Q: What does PBE+D3(BJ) give for Br_S (site 2 of 2) in In3GaSe2S2 in P3m1, trigonal (substituted fraction x = 1/8)?
A: The lattice constant a is 3.912 Å, the lattice constant c is 16.26 Å, the mean distance from the doped site to its 3 nearest neighbours is 2.857 Å and the change in volume per atom is 1.474 %.

Task: estimate the HSE06@PBE result for Se_S^{×} in Pb2SSe in R-3m, rhombohedral (periodic cell with 28 atoms).
Answer: calculated widest gap near the Fermi level 0.744 eV and calculated gap between filled and empty levels 0.744 eV
As measured, undoped PbS0.5Se0.5 (alloy, Fm-3m) has a band gap of 0.33 eV (300 K).

Task: estimate the HSE06@PBE result for Ge3N4 in I-43d, cubic.
Answer: calculated widest gap near the Fermi level 2.862 eV and calculated gap between filled and empty levels 2.862 eV

Q: What does r2SCAN meta-GGA give for GaAl4Sb5(11-20) surface in R3m, rhombohedral (film 8.7 angstroms in thickness) (remark: doubtful: it includes the strain energy of another functional's geometry)?
A: The surface energy is 0.6 J/m².

Task: estimate the MACE-MPA-0 (machine-learned potential) result for FeCo6(11-20) surface in R-3m, rhombohedral (film 4.9 angstroms in thickness).
Answer: surface energy 2.4 J/m²

Task: estimate the vdW-DF-cx result for a neutral Pt vacancy (4-fold site) in ScTaPt2Ga2 in Pmc21 (24-atom cell).
Answer: density of states within about 0.4 eV of the Fermi level 0.576 states/eV per atom

Task: estimate the DFT (PBEsol) result for Li_Zn in Cd2ZnTe3 in P3m1, trigonal (substituted fraction x = 1/4).
Answer: lattice constant a 4.482 Å, mean distance from the doped site to its 4 nearest neighbours 2.699 Å and change in volume per atom -0.060 %

Q: What does DFT-LDA give for a neutral Te vacancy in a sheet of HfTe2 (36-atom cell, Te-rich) (remark: doubtful: it includes the strain energy of another functional's geometry)?
A: The defect formation energy is 2.5 eV.

Task: estimate the HSEsol result for a (001) film of SiO2 (about 9 Å thick).
Answer: electron affinity 4.2 eV

Q: What does DFT (PBEsol) give for TiO2(010) surface in Pnma, orthorhombic (film 5.6 angstroms in thickness)?
A: The mean distance to the nearest neighbour is 1.807 Å, the distance between the film's outermost nuclei is 4.963 Å and the shortest distance between two atoms is 1.803 Å.

Q: What does DFT (PBE) give for ScTaPd2Sn2(11-20) surface in R3m, rhombohedral (film 8.9 angstroms in thickness)?
A: The surface energy is 1.6 J/m².

Task: estimate the MACE-MPA-0 (machine-learned potential) result for SnSiO4 in P2_1, monoclinic.
Answer: volume 19 Å³ per atom